Calculated properties

Si2N2O (Cmc21), -2.4% biaxial strain in the (001) plane, other dimensions held by r2SCAN => total energy per atom referenced to zero strain 14.02 meV/atom, direction-averaged in-plane stress σip (positive for tension) -7.685 GPa
MgCaAsI (Pmm2) by PBE+D3 (remark: doubtful) => orientationally averaged effective hole mass (harmonic average) 1.875 m0
ordered Ba₀.₅Sr₀.₅TiO₃ (Fm3̄m), under biaxial strain of -2.4% in the (110) plane by BLYP => computed minimum direct band gap 1.836 eV [experimental value: Ba0.5Sr0.5TiO3 (alloy, Pm-3m): smallest direct gap 3.96 eV (film, optical transmittance)]
Cd2Zn6S5Se3 (P3m1), +1.5% biaxial strain in the (11-20) plane by PBEsol => unit cell dimension a 3.958 Å, c-axis lattice parameter 26.40 Å, calculated density 4.770 g/cm^3, average nearest-neighbour interatomic distance 2.392 Å, minimum distance from Se to its nearest neighbors 2.437 Å, maximum distance from Se to its first-shell neighbors 2.632 Å
GaZn₄MgOs₂ (R3̄m) by PET-OMAD-S (machine-learned potential) => elastic modulus C11 232.4 GPa, elastic modulus C12 118.4 GPa, elastic modulus C13 79.82 GPa, elastic modulus C33 273.0 GPa, elastic modulus C44 -5.82 GPa
Ni₅PtPd₂ (Cmmm) by MACE-MPA-0 (machine-learned potential) => softest optical mode frequency at q = 0 (negative if unstable) 85.04 cm⁻¹
AuInTe (P6₃/mmc) by PBEsol => ΔHf -0.03 eV per atom
ZrHf₂S₆, isolated sheet, in-plane strain: +1.5%, biaxial by GLLB-SC => orientationally averaged effective hole mass (harmonic average) 0.310 m0
ScAlO3 (C2/m), +1.5% biaxial strain in the (001) plane by LDA => V/N 10.3 Å³/atom [experimental value: unstrained ScAlO3 (Pnma): volume 9.30 Å³/atom (diffraction)]
FeB-type titanium monoboride, +1.6% biaxial strain in (001), no Poisson relaxation by optB88-vdW => density of states N(E) averaged over approximately EF ± 0.2 eV 0.515 states/eV per atom
Hg₂Sb₂Te₅ (P3̄m1), P3̄m1 ordering, 43% unlike pairs by PBEsol => ΔHf -0.08 eV per atom
HfCl₄ (hafnium tetrachloride) (P2/c) by GLLB-SC => computed VBM–CBM gap 6.32 eV
ReO3-type tungsten trioxide, under uniaxial strain of -3% in the [001] direction by PBEsol => V/N 13.4 Å³/atom [experimental value: unstrained WO3 (P21/c): volume 13.22 Å³/atom (diffraction)]
Heusler Ni2MnSn (Fm-3m) by MACE-MPA-0 (machine-learned potential) => ΔHf -0.19 eV per atom [experimental value: formation enthalpy -118.8 kJ/mol, or -0.3078 eV/atom (298 K, direct reaction calorimetry)]
RuPtNi2Al8 (C2), +2.25% shear strain between [010] and [100] by PBE => average nearest-neighbour interatomic distance 2.527 Å, minimum distance from Ru to its nearest neighbors 2.508 Å, maximum distance from Ru to its first-shell neighbors 2.610 Å
In3AlB2N6 (Cm), at 5 GPa by PBEsol => V/N 10.7 Å³/atom